With DFT (PBE), we obtain for Zn₃P₂ [#224] (external pressure of 8 GPa) a unit-cell parameter a of 5.536 angstrom, a ρ of 5.052 g/cm³, an average nearest-neighbour interatomic distance of 2.397 angstrom, a distance from phosphorus to the closest atom in its first coordination shell of 2.397 angstrom, a first-shell P bond distance (max.) of 2.397 angstrom and a volume change of -8.630 %. In experiments on Zn3P2 (tetragonal, P42/nmc) at ambient pressure, the density is 4.55 g/cm³ (286 K).
Calculations on AlGaInP₃ [#20] with PW91 (remark: doubtful: it includes the strain energy of another functional's geometry) yield a formation enthalpy of -0.42 eV/atom.
With PET-OMat-S (machine-learned potential), we obtain for NiPt₂TiSi₄ [#6] an average volume per atom of 14.7 Å³/atom.
Calculations on chalcopyrite In₀.₅Ga₀.₅P ((001) plane strained biaxially by -3%) with PET-OMAD-S (machine-learned potential) yield a total energy per atom referenced to zero strain of 12.82 meV/atom and a mean in-plane stress σ∥ (positive = tensile) of -3.179 GPa.
Calculations on NbScSiGe [#26] with SevenNet-l3i5 (machine-learned potential) yield a G_VRH of 57.92 GPa and a modulus of elasticity (Hill average) of 153.2 GPa.
Calculations on Zr2TiSiO8 [Cmmm] with DFT (r2SCAN) yield a theoretical smallest valence-to-conduction band gap at the same k-point of 2.018 eV.
Calculations on Hf₂CaBaO₆ [#25] with DFT (r2SCAN) yield a me* of 0.62 m_e.
Calculations on SnMgSb₂ [#46] with DFT (r2SCAN) yield a density of states within about 0.2 eV of the Fermi energy of 0.440 states/eV per atom.
Calculations on an ultrathin sheet of CrSe₂ with revPBE yield a magnetic moment of 0.71 μ_B/atom.
Calculations on PbSnS2 [R-3m] with DFT (PBEsol) yield a lowest zone-center optical phonon frequency (negative if imaginary) of 47.71 1/cm.
Calculations on ordered W₀.₂₅Mo₀.₇₅N [#164] with DFT (LDA) yield a unit-cell parameter a of 2.820 angstrom, a cell length c of 11.31 angstrom, a ρ of 11.25 g/cm³ and an average nearest-neighbour interatomic distance of 2.141 angstrom.
With GW (G0W0 from PBEsol), we obtain for AlGaIn₂O₆ [#146] (uniaxial [0001] strain of +2%) a theoretical smallest valence-to-conduction band gap at the same k-point of 3.774 eV.
Calculations on MoW₂Si₆ [#21] ((100) plane strained biaxially by +2.4%, remaining dimensions unchanged) with DFT (PBEsol) yield a lowest zone-center optical phonon frequency (negative if imaginary) of 141.1 1/cm.
With DFT (LDA), we obtain for SnZrBa₂O₆ [#123] a G_VRH of 105.6 GPa, a modulus of elasticity (Hill average) of 261.6 GPa, an elastic tensor component C11 of 329.5 GPa, an elastic tensor component C12 of 85.80 GPa and an elastic tensor component C13 of 83.95 GPa.
Calculations on NiCoFe₂ [#123] (+1.5% shear deformation between [001] and [100]) with DFT (PBEsol) yield a density of states within about 0.4 eV of the Fermi energy of 1.078 states/eV per atom, a degree of spin polarisation around EF of -68.51 %, a maximum atom-resolved spin moment of 2.720 μ_B, a total energy per atom referenced to zero strain of 0.892 meV/atom and a shear stress τ of 1.749 GPa.
Calculations on RbAsF₆ [#148] with DFT (PBE) yield a ρ of 3.160 g/cm³ and an average nearest-neighbour interatomic distance of 1.926 angstrom.
Calculations on Al₃PAsSb [#8] with SevenNet-0 (machine-learned potential) yield a lowest zone-center optical phonon frequency (negative if imaginary) of 81.29 1/cm.
With PET-MAD-S 1.6 (machine-learned potential), we obtain for cubic Rb₂S an average volume per atom of 38.9 Å³/atom. Measurements on it find a volume of 37.31 Å³/atom (diffraction).
With DFT (PBEsol), we obtain for Nb₂CN [#166] ((101̄0) plane strained biaxially by -0.5%) a strain component in the direction normal to (101̄0) of 0.336 %.
Calculations on B₃AlP₃Sb [#38] with PET-MAD-S 1.6 (machine-learned potential) yield a formation enthalpy of 0.07 eV/atom.
Calculations on Si₆GeC₅ [#157] with PBEsol+D3(BJ) yield a theoretical smallest valence-to-conduction band gap at the same k-point of 1.414 eV.
With MACE-MPA-0 (machine-learned potential), we obtain for SmLaRh2Pt2 [Imm2] (+3% biaxial strain in the (001) plane, other dimensions held) a total energy per atom referenced to zero strain of 30.59 meV/atom and a mean in-plane stress σ∥ (positive = tensile) of 7.797 GPa.
Calculations on Ti₂LaKO₆ [#121] ((001) plane strained biaxially by +0.8%) with DFT (PBE) yield a strain component in the direction normal to (001) of -0.597 %.
With DFT (PBE), we obtain for PtNiSi [F-43m] (at 20 GPa) a unit-cell parameter a of 5.446 angstrom, a ρ of 11.59 g/cm³, an average nearest-neighbour interatomic distance of 2.358 angstrom, a distance from silicon to the closest atom in its first coordination shell of 2.358 angstrom, a first-shell Si bond distance (max.) of 2.358 angstrom and a volume change of -8.856 %.
With DFT (PBE), we obtain for CdZn3S4 [P3m1] (-0.75% biaxial strain in the (10-10) plane) a total energy per atom referenced to zero strain of 0.871 meV/atom and a mean in-plane stress σ∥ (positive = tensile) of -0.867 GPa.
With SevenNet-l3i5+D3(BJ) (machine-learned potential), we obtain for CaBaOS [#160] an average volume per atom of 21.9 Å³/atom.
Calculations on P₃Se₂S [#164] with PET-MAD-S 1.6 (machine-learned potential) yield an average volume per atom of 18.0 Å³/atom.
Calculations on Hf₂TaBa₃O₉ [#123] with MACE-MPA-0 (machine-learned potential) yield an average volume per atom of 14.6 Å³/atom.
With r2SCAN+D3(BJ)-ATM, we obtain for α-SnO [#129] (initial space group Cmce) a K0 of 43 GPa. Measurements on it find a bulk modulus of 35 GPa.
Calculations on SD-Li₂PNO₂ ((010) plane strained biaxially by +3%, remaining dimensions unchanged) with DFT (PBEsol) yield a total (electronic + ionic) dielectric constant of 7.2.
With MACE-MPA-0 (machine-learned potential), we obtain for LaFePtGe2 [I-4m2] a G_VRH of 46.60 GPa, a modulus of elasticity (Hill average) of 118.5 GPa, an elastic tensor component C11 of 155.3 GPa, an elastic tensor component C12 of 31.61 GPa, an elastic tensor component C13 of 69.43 GPa and an elastic tensor component C33 of 129.6 GPa.
With rSCAN, we obtain for KH₂PO₃S [#8] a me* of 0.45 m_e.